Ge$_{3}$Si (space group R3m), ε$_{biax}$ = -2.25% in the (0001) plane, all other strains zero | GGA-PBEsol | E(ε) − E(0): 14.74 meV per atom | average of the two in-plane principal stresses (tension taken as positive): -4.879 GPa
Al$_{2}$SeS (space group P3m1), under biaxial strain of -0.8% in the (0001) plane | HSE | computed E$_{gap}$: 2.06 eV
NbW$_{2}$Al (space group Fm$\bar{3}$m) | SevenNet-l3i5 (machine-learned potential) | formation enthalpy: -0.01 eV/atom
BaCaTi$_{2}$O$_{6}$ (space group Pm), at a pressure of 12 GPa | PW91 | harmonic average of the effective mass of holes over crystal directions: 1.146 m0
alpha-ZrNI (space group Pmmn) | PBE+D3(BJ) | electron effective mass m*: 0.41 m0
gupeiite (triiron silicide) | GGA-PBEsol | cell volume per atom: 10.7 Å³/atom; vs experiment: volume 11.34 Å³/atom (diffraction)
Mn2Fe2N (space group Cmmm) | PW91 | total magnetic moment per atom: 1.71 Bohr magnetons per atom
BiSb$_{3}$Se$_{2}$Te$_{4}$ (space group Cm), uniaxial strain ε = +2.25% along [010] | rev-vdW-DF2 | E(ε) − E(0): 2.560 meV per atom | σ$_{uniaxial}$ (tensile > 0): 1.102 GPa
strontium diiodide (SrI$_{2}$) (space group Fm$\bar{3}$m), under biaxial strain of +1.5% in the (001) plane | PBE+D3(BJ) (remark: doubtful) | electron effective mass m*: 0.53 m0
α-cristobalite germanium oxide (space group P4$_{1}$2$_{1}$2), uniaxial strain ε = +0.5% along [110] | GGA-PBEsol | E(ε) − E(0): -0.018 meV per atom | σ$_{uniaxial}$ (tensile > 0): 0.154 GPa
RhCo (space group R$\bar{3}$m), at a pressure of 3 GPa | GGA-PBE | N(E) within ~0.2 eV of E$_{F}$: 1.492 states/eV per atom | ⟨v$_{F}$⟩: 3.637 10⁵ m/s | spin polarisation near the Fermi level: -17.81 % | highest spin magnetic moment among all atomic sites: 1.776 μ_B
Tl$_{2}$NiVO$_{4}$ (space group Imma) | r²SCAN | highest spin magnetic moment among all atomic sites: 1.570 μ_B
A15 trichromium silicide, at a pressure of 4 GPa | GGA-PBE | cell volume per atom: 11.4 Å³/atom; vs experiment: Cr3Si (Pm-3n) at ambient pressure: volume 11.81 Å³/atom (diffraction)
Hf2TiO6 (space group Immm), on the lattice of Hf2ZrO6 | HSE | computed E$_{gap}$: 2.97 eV
VPtS$_{4}$ (space group P2/m) | PBE+D3(BJ) | lattice parameter along the a axis: 5.103 Å | lattice constant b: 3.410 Å | lattice parameter c: 5.990 Å | D$_{calc}$: 5.963 g/cm3 | mean distance to the closest neighbouring atom: 2.377 Å | conventional-cell β: 90.08 deg
wurtzite beryllium telluride (space group P6$_{3}$mc), ε$_{biax}$ = -2.25% in the (0001) plane, all other strains zero | GFN1-xTB (tight binding) | E(ε) − E(0): 16.08 meV per atom | average of the two in-plane principal stresses (tension taken as positive): -5.592 GPa
Ta$_{2}$WCo$_{9}$ (space group R3m), uniaxial strain ε = +1.5% along [0001] | MACE-MPA-0 (machine-learned potential) | E(ε) − E(0): 2.861 meV per atom | σ$_{uniaxial}$ (tensile > 0): 5.052 GPa
Hf4WC5 (space group R-3m) | GGA-PBE | formation enthalpy: -0.79 eV/atom
wurtzite AgBr (space group P63mc) | HSEsol | computed smallest valence-to-conduction band gap at the same k-point: 2.239 eV; vs experiment: AgBr (phase not stated): smallest direct gap 4.44 eV (4.2 K, exciton peak plus binding energy, optical absorption)
B2 TiCo (space group Pm$\bar{3}$m) | WC (remark: doubtful: the cell isn't fully relaxed) | cell volume per atom: 12.7 Å³/atom
Fe$_{7}$Co$_{5}$Ni$_{2}$ (space group P2/m) | GGA-PBEsol | shortest Co–neighbor distance in the first coordination shell: 2.385 Å | longest Co bond length in the first coordination shell: 2.862 Å
ZnAl7 (space group R-3m) | PET-MAD-S 1.6 (machine-learned potential) | C$_{44}$: 30.88 GPa
ZrSiC$_{2}$ (space group P6$_{3}$mc) | GGA-PBEsol | electron effective mass m*: 0.46 m0
Ta2Ni (space group I4/mcm), on the lattice of Zr2Ni | r²SCAN | N(E) within ~0.2 eV of E$_{F}$: 1.038 states/eV per atom